Calculated properties

C2H8MnN2O4Te2 [P2_1/c, No. 14], at 8 GPa by rVV10 -> average volume per atom 10.8 Å^3/atom
Ta5Hf3N8 [Amm2, No. 38] by TM -> average volume per atom 10.9 Å^3/atom
BiAgNa2S4 [P4/n, No. 85], P-4 order with 33% unlike pairs by r2SCAN -> average volume per atom 23.2 Å^3/atom
Ni4CaSrF12 [C2/m, No. 12], +2% biaxial strain in the (001) plane by PBEsol -> average volume per atom 13.3 Å^3/atom
Ti2PSb [P6_3/mmc, No. 194], +2% uniaxial strain along [11-20] by HSE06 -> average volume per atom 17.8 Å^3/atom
MnPS3 [C2/m, No. 12] by rev-vdW-DF2 -> average volume per atom 19.9 Å^3/atom
Sn4HfSe10 [P-3m1, No. 164] by CHGNet 0.3.0+D3(BJ) (machine-learned potential) -> average volume per atom 24.5 Å^3/atom
CoMn2Ge [F-43m, No. 216] by r2SCAN (remark: doubtful: the run may have ended in a false, metastable or unconverged electronic or spin state) -> average volume per atom 13.2 Å^3/atom
Li2NbVS4 [P-6m2] by r2SCAN-L -> average volume per atom 15.1 Å^3/atom
Tl2O2ClBr [Pmm2, No. 25] by SCAN+rVV10 -> average volume per atom 21.9 Å^3/atom
stannite Cu2ZnSiTe4 [I-42m], -1.5% biaxial strain in the (110) plane by HSE06 -> average volume per atom 26.3 Å^3/atom
SnCdPbTe3 [P3m1, No. 156], +2.4% biaxial strain in the (0001) plane by PET-OMat-S (machine-learned potential) -> average volume per atom 33.0 Å^3/atom
Ni3Pt5Fe2 [C2/m, No. 12], -2% uniaxial strain along [010] by PBEsol -> average volume per atom 13.1 Å^3/atom
Sc3O [P6322], +0.5% biaxial strain in the (0001) plane by r2SCAN -> average volume per atom 18.1 Å^3/atom
NbKSe3 [Pm-3m, No. 221] by SCAN -> average volume per atom 26.3 Å^3/atom
PdCu5 [P4/mmm, No. 123] by PBEsol -> average volume per atom 11.9 Å^3/atom
CuNa2SbS4 [Pmm2, No. 25] by r2SCAN -> average volume per atom 25.0 Å^3/atom
Ir3FeHf2 [Cmmm, No. 65], +0.75% uniaxial strain along [001] by PBEsol -> average volume per atom 15.4 Å^3/atom
perovskite-type Rh3YB by MACE-MPA-0 (machine-learned potential) -> average volume per atom 14.9 Å^3/atom [measured: volume 14.44 Å³/atom (diffraction)]
purple plague (AuAl2) [Fm-3m], +1% biaxial strain in the (111) plane by r2SCAN -> average volume per atom 18.2 Å^3/atom [measured: unstrained AuAl2 (Fm-3m): volume 18.00 Å³/atom (diffraction)]
CaPS3 [R-3, No. 148], +1.5% uniaxial strain along [1-100] by PET-OMat-S+D3(BJ) (machine-learned potential) -> average volume per atom 22.9 Å^3/atom
TaW2Se4Te2 [P3m1, No. 156] by rVV10 -> average volume per atom 24.1 Å^3/atom
MnBa2SO6 [P4/mmm, No. 123] by r2SCAN+rVV10 (remark: not the ground state) -> average volume per atom 12.3 Å^3/atom
Nb2C [P-3m1, No. 164], +1.5% biaxial strain in the (10-10) plane by PBEsol -> average volume per atom 14.0 Å^3/atom